FeO6Pb2Ta (Pmna) was studied in PBEsol (remark: not the ground state), where its calculated density equals 9.850 g/cm³, its avg. NN distance rNN equals 2.099 angstrom, its a equals 5.574 angstrom, its unit cell dimension b equals 8.076 angstrom and its unit cell dimension c equals 5.596 angstrom. NiPtSi2 (Pmn2_1) was studied in PBE, where its electronic DOS in a window of about ±0.2 eV centered on the Fermi energy equals 0.299 states/eV per atom. berlinite-type gallium phosphate (+1.5% biaxial strain in the (0001) plane, other dimensions held) was studied in HSE06@PBE, where its theoretical band gap equals 6.22 eV. Measurements on unstrained GaPO4 (P3121) find a band gap of 7.1 eV. Within r2SCAN, Ge4S2SeTe (I-4m2) is found to have an E_f of -0.06 eV per atom. Within PBE+D3(BJ), C2MoO2W (Cm) (+1% uniaxial strain along [010]) is found to have an electronic DOS in a window of about ±0.2 eV centered on the Fermi energy of 0.308 states/eV per atom, an E_strain of 1.288 meV per atom and an applied uniaxial stress (σ > 0 for tension) of 4.179 GPa. Al2As5Ga4Sb (Pm) was studied in RPBE+D3, where its directionally averaged hole effective mass (harmonic mean) equals 0.116 m_e. AlIn4P2Sb3 (Imm2) (+1% biaxial strain in the (001) plane, other dimensions held) was studied in r2SCAN, where its avg. NN distance rNN equals 2.679 angstrom, its minimum first-shell distance around Al equals 2.506 angstrom and its d_max from Al to its first coordination shell equals 2.684 angstrom. Within r2SCAN, As2Pd2Sr (I4/mmm) (+2% biaxial strain in the (001) plane) is found to have an E_strain of 5.697 meV per atom and an average in-plane stress (σxx + σyy)/2 (tensile > 0) of 2.380 GPa.